DFT results

When Zr3Mo2AlN6 (zirconium molybdenum aluminum nitride) (P3m1) is calculated with SevenNet-l3i5 (machine-learned potential) (remark: without LO-TO splitting), the highest optical phonon frequency at Γ is 628 cm-1.
We ran GGA-PBEsol on Ni6Ge2P (P-62m) (pressure: 2 GPa) and found that its volume change is -0.971 %.
We ran MACE-MPA-0 (machine-learned potential) on CaZrSi2 (calcium zirconium silicide) (Amm2) and found that its Hill shear modulus is 57.52 GPa, its aggregate Young's modulus Y (VRH) is 139.5 GPa, its Poisson's ratio from the Hill-averaged bulk and shear moduli is 0.213, its longitudinal wave velocity of the polycrystalline aggregate is 6.350 km s⁻¹, its transverse wave speed c_T in a polycrystalline solid is 3.835 km s⁻¹ and its elastic-constant Debye temperature T_D is 465.8 K.
When rock-salt silver monochloride (Fm-3m) is calculated with DFT-LDA, the volume per atom is 19.2 Å3/atom. In the lab, AgCl (Fm-3m) shows a volume of 21.33 Å³/atom (diffraction).
We ran GGA-PBEsol on TiSi (titanium monosilicide) (Fm-3m) and found that its DOS within ~0.2 eV of E_F is 0.301 states/eV per atom, its mean magnitude of the group velocity on the Fermi surface is 3.488 10⁵ m/s and its structural energy difference relative to the Pnma form is 365.1 meV per atom.
We ran DFT-LDA on Ba2MnHgS4 (barium manganese mercury sulfide) (P4/mmm) (ferromagnetic) and found that its calculated VBM–CBM gap is 0.00 eV.
We ran MACE-MPA-0 (machine-learned potential) on TaZrC (P3m1) and found that its lowest optical-branch frequency at the BZ center (negative for an imaginary mode) is 106.9 cm-1.
When Sr3Hf3In2C2 (P-4m2) is calculated with GGA-PBEsol, the volume per atom is 22.6 Å3/atom.
We ran AM05 on a two-dimensional crystal of C (carbon) (uniaxial strain ε_yy = +4%, y in-plane and ⊥ shortest lattice vector) (remark: doubtful; without LO-TO splitting) and found that its highest optical phonon frequency at Γ is 1534 cm-1.
We ran SCAN on the Fe-Pd compound Fe2Pd (I4/mmm) and found that its DOS within ~0.2 eV of E_F is 0.830 states/eV per atom, its mean magnitude of the group velocity on the Fermi surface is 3.525 10⁵ m/s, its spin polarization P close to the Fermi level is -66.13 % and its largest on-site spin moment is 3.017 μB.
We ran GGA-PBE on NbWSi (niobium tungsten silicide) (P-62m) and found that its formation energy from the elements is -0.44 eV per atom.
We ran GGA-PBE on In2Ga2SiO8 (C2/m) and found that its unit-cell parameter a is 13.15 Å, its unit-cell parameter b is 3.128 Å, its lattice constant c is 9.781 Å, its mass density is 5.373 g/cc, its ⟨d_NN⟩ is 1.868 Å and its cell angle beta (conventional cell) is 126.2 °.
When VZr2S2Se4 (C2/m) is calculated with PBE+D3(BJ), the DOS within ~0.2 eV of E_F is 0.534 states/eV per atom, the spin polarization P close to the Fermi level is 78.39 % and the largest on-site spin moment is 1.177 μB.
When NiAuZn2Ge2 (nickel gold zinc germanide) (R3m) is calculated with PET-OMat-S (machine-learned potential), the c44 is 19.24 GPa, the Poisson's ratio from the Hill-averaged bulk and shear moduli is 0.406, the longitudinal wave velocity of the polycrystalline aggregate is 3.688 km s⁻¹, the transverse wave speed c_T in a polycrystalline solid is 1.467 km s⁻¹ and the elastic-constant Debye temperature T_D is 191.6 K.
We ran GGA-PBE on Ta2H (tantalum hemihydride) (C2/m) and found that its formation energy from the elements is -0.09 eV per atom. Measurements on Ta2H (phase not stated) find a formation enthalpy of -32.6 kJ/mol (single crystal, 298 K).
When manganese(II) aluminate spinel (constrained to the MnFe2O4 lattice) is calculated with GGA-PBEsol, the largest on-site spin moment is 4.354 μB. Measurements on unstrained MnAl2O4 (spinel, Fd-3m) find an ordered moment of 3.58 μB (for Mn, 4.2 K, tetrahedral site, inversion 0.042, not corrected for inversion, neutron diffraction).
We ran HSE on a two-dimensional crystal of GeO (germanous oxide) (constrained to the NiO lattice) and found that its ionization potential is 5.94 eV.
When ZrSiC2 (Cm) is calculated with SevenNet-0 (machine-learned potential), the lowest optical-branch frequency at the BZ center (negative for an imaginary mode) is 71.70 cm-1.
When the Ag-Cu-In-Bi compound AgCu3InBi (P-6m2) is calculated with PET-OMat-S (machine-learned potential) (remark: without LO-TO splitting), the highest optical phonon frequency at Γ is 169 cm-1.
We ran vdW-DF-C09 on FePt2Ni (P4/mmm) and found that its net magnetic moment μ is 1.18 Bohr magnetons per atom.
We ran PBE+D3(BJ) on MoSeS (molybdenum sulfoselenide) (P-3m1) ((0001) biaxial strain, ε = +3.6%) and found that its calculated minimum direct energy gap is 1.253 eV.
When a two-dimensional crystal of VAsI is calculated with DFT-LDA, the calculated VBM–CBM gap is 0.00 eV.
When PbSi4CGe4 (Imm2) (+2% biaxial strain in the (001) plane) is calculated with r²SCAN, the DOS within ~0.2 eV of E_F is 0.112 states/eV per atom, the E(ε) − E(0) is 7.053 meV per atom and the ⟨σ_∥⟩ (tension positive) is 2.734 GPa.
We ran PET-MAD-S 1.6 (machine-learned potential) on Ge2N2O (Imm2) (-3% uniaxial strain along [010]) and found that its volume per atom is 13.5 Å3/atom. Experimentally, unstrained Ge2N2O (Cmc21) has a volume of 13.68 Å³/atom (diffraction).
We ran GGA-PBE on L10 MnPd (+4.5% shear deformation between [100] and [001]) and found that its net magnetic moment μ is 0.00 Bohr magnetons per atom.
We ran GGA-PBEsol on the Au-Zn compound Au3Zn2 (R-3m) and found that its volume per atom is 15.7 Å3/atom.
When Ge8SSe4Te3 (Pm) is calculated with r²SCAN (remark: doubtful: it includes the strain energy of another functional's geometry), the formation energy from the elements is -0.10 eV per atom.
When a two-dimensional crystal of ScInSb2Se6 is calculated with GGA-PBE (remark: doubtful), the ionization potential is 5.40 eV.
We ran GGA-PBEsol on Zr2InB (zirconium indium boride) (P63/mmc) (+1.5% shear deformation between [11-20] and [1-100]) and found that its DOS within ~0.2 eV of E_F is 0.719 states/eV per atom, its E(ε) − E(0) is 0.847 meV per atom and its σ_shear is 0.926 GPa.
When the Li-Mg-Zn compound LiMg2Zn (Fm-3m) is calculated with GGA-PBE, the DOS within ~0.2 eV of E_F is 0.258 states/eV per atom, the mean magnitude of the group velocity on the Fermi surface is 10.92 10⁵ m/s, the Hill shear modulus is 31.26 GPa, the aggregate Young's modulus Y (VRH) is 74.77 GPa, the c11 is 62.19 GPa and the c12 is 30.35 GPa.
We ran DFT-LDA on NiO (P4/nmm) and found that its DOS within ~0.4 eV of E_F is 0.894 states/eV per atom.
We ran GGA-PBE on YOs4P12 (yttrium osmium phosphide) (Im-3) (remark: doubtful: it includes the strain energy of another functional's geometry) and found that its formation energy from the elements is -0.59 eV per atom.